Crystal & Symmetry & System & Theory & Remark & Result & measured \\
\hline
cubic La2CrGa6 & Fm-3m, cubic & neutral gallium-on-chromium antisite (GaCr), 36-atom simulation cell & DFT-r2SCAN & not the ground state & density of states within about 0.4 eV of the Fermi level 0.337 states/eV per atom; spin polarisation near the Fermi level 5.09 %; largest spin moment on one atom 2.708 μB & - \\
cubic KReF6 & Fm-3m, cubic & - & DFT-r2SCAN & - & lattice constant a 9.036 Å; density 3.055 g/cm³; mean distance to the nearest neighbour 1.992 Å; mean distance from F to its nearest neighbour 1.904 Å & - \\
D022 NbAl3 & I4/mmm, tetragonal & tungsten substitutional on aluminum (WAl) (site 2 of 2), on 1 of 27 sublattice sites & rVV10 & doubtful: it includes the strain energy of another functional's geometry & substitution energy 2.52 eV & - \\
monoclinic TaNb3Co2Si4 & C2, monoclinic & - & DFT-PBEsol & doubtful: it relaxed to a cell whose proportions differ from the given one's by over 8% & bulk modulus 226 GPa & - \\
FeRu4CoAl6 & Amm2 & - & DFT-r2SCAN & not the ground state & formation energy -0.64 eV per atom & - \\
tetragonal Ba2CaCu2ZnO6 & P4/mmm, tetragonal & (101) facet, slab thickness = 11.0 Å & HSE12s & - & calculated band gap 0.00 eV & - \\
hexagonal NbCu2 & P6/mmm, hexagonal & - & HSE12s+SOC & - & calculated band gap 0.00 eV & - \\
rhombohedral AgAlSe2 & R-3m, rhombohedral & (10-10) facet, slab thickness = 5.4 Å & DFT-r2SCAN & - & work function 5.09 eV & - \\
tetragonal LaTa2Ru3 & P4/mmm, tetragonal & neutral lanthanum vacancy (VLa), vs. pure elements, 24 atoms/cell & PET-OMAD-S (machine-learned potential) & - & formation energy 2.37 eV & - \\
SrIn2Bi & - & (100) surface slab, thickness: approx. 10 Å, indexing: ordered cell, substitution: Al for outermost In & DFT-r2SCAN & - & density of states within about 0.2 eV of the Fermi level 0.464 states/eV per atom & - \\
Mn3Fe3Co & R3m & - & vdW-DF & not the ground state; doubtful & density of states within about 0.2 eV of the Fermi level 1.486 states/eV per atom; spin polarisation near the Fermi level -3.67 %; largest spin moment on one atom 0.998 μB & - \\
KZrTe2 & R3m & (11-20) surface, 6.1 Å film & DFT-PBEsol & - & surface energy 0.39 J/m² & - \\
monoclinic Zr6N & C2/m, monoclinic & arsenic substitutional on nitrogen (AsN), on 1 of 4 sublattice sites & DFT-HSE06 & - & density of states within about 0.4 eV of the Fermi level 0.583 states/eV per atom & - \\
monoclinic Pd3CuAgSb & Pm, monoclinic & - & optB88-vdW & - & density of states within about 0.4 eV of the Fermi level 0.368 states/eV per atom & - \\
Hf4ZnN2S & P-6m2 & - & vdW-DF3-opt1 & - & density of states within about 0.4 eV of the Fermi level 0.311 states/eV per atom & - \\
trigonal MgSb4Te7 & P-3m1, trigonal & neutral magnesium vacancy (VMg), 48-atom simulation cell & r²SCAN+D3(BJ) & - & mean outward shift of the defect site's first shell of neighbours 0.028 Å; largest shift of a host atom 0.347 Å & - \\
hexagonal Ti4SiC2Sb & P-6m2, hexagonal & (11-20) facet, slab thickness = 7.8 Å & optPBE-vdW & - & density of states within about 0.2 eV of the Fermi level 0.537 states/eV per atom & - \\
orthorhombic Pb7S5SeTe & Imm2, orthorhombic & neutral sulfur vacancy (VS) (site 2 of 5), vs. pure elements, 28 atoms/cell & DFT-r2SCAN & - & formation energy 2.51 eV & - \\
cubic Hf3Si & Pm-3n, cubic & - & WC & - & density of states within about 0.4 eV of the Fermi level 1.083 states/eV per atom & - \\
monoclinic Ti3Ni3PtBi4 & Cm, monoclinic & - & SevenNet-0+D3(BJ) (machine-learned potential) & - & transverse speed of sound in a polycrystal 1.613 km/s; elastic Debye temperature 199.9 K & - \\
orthorhombic CuC2N3 & Cmcm, orthorhombic & - & r²SCAN+D3(BJ) & - & lattice constant a 3.391 Å; lattice constant b 5.822 Å; lattice constant c 15.62 Å & a = 3.563, b = 6.111, c = 15.259 Å (293 K, powder X-ray diffraction, on the paper's own axes) \\
PdCo2RhO6 & R3 & - & vdW-DF2 & - & net magnetic moment 0.10 μB per atom & - \\
monoclinic WMo3S2Te6 & Cm, monoclinic & neutral tellurium vacancy (VTe) (site 3 of 6), vs. pure elements, 24 atoms/cell & PET-OMat-S (machine-learned potential) & doubtful: it includes the strain energy of another functional's geometry & formation energy 2.61 eV & - \\
ZrTiN2 & P-3m1 & neutral Zr vacancy (site 1 of 2), 48-atom cell, from the pure elements & DFT-HSE06 & doubtful: it includes the strain energy of another functional's geometry & formation energy 2.86 eV & - \\
tetragonal Ba2SrMg & P4mm, tetragonal & neutral barium vacancy (VBa) (12-fold site), vs. pure elements, 32 atoms/cell & DFT-HSE06 & doubtful: it includes the strain energy of another functional's geometry & formation energy 0.80 eV & - \\
alpha-CsReO4 & I41/amd, tetragonal & (001) facet, slab thickness = 7.3 Å & DFT-r2SCAN & - & surface energy 0.14 J/m² & - \\
tetragonal Mg2SiTe4 & I-42m, tetragonal & arsenic substitutional on tellurium (AsTe), on 1 of 20 sublattice sites & HSE03 & - & calculated widest gap near the Fermi level 1.190 eV; calculated gap between filled and empty levels 1.190 eV; net spin moment of the cell 1 μB; largest spin moment on one atom 0.365 μB & - \\
orthorhombic BaCo2Ga5 & Immm, orthorhombic & - & PET-OMat-S (machine-learned potential) & - & formation energy -0.31 eV per atom & - \\
tetragonal CaZn4Al2 & I4/mmm, tetragonal & neutral nitrogen at an interstitial site (N_i), vs. pure elements, 28 atoms/cell & DFT-HSE06 & doubtful: it includes the strain energy of another functional's geometry & formation energy -0.25 eV & - \\
V2WFe & Fm-3m & (110) surface, 8.3 Å film & DFT-PBEsol & - & surface energy 3.18 J/m² & - \\
PtPdCu6 & P4/mmm & neutral Cu vacancy (next to 8 Cu, 2 Pd and 2 Pt), 32-atom cell, from the pure elements & DFT-PBEsol & - & formation energy 1.46 eV & - \\
cubic AgCu4Sn & F-43m, cubic & - & SOGGA & - & density of states within about 0.4 eV of the Fermi level 0.362 states/eV per atom & - \\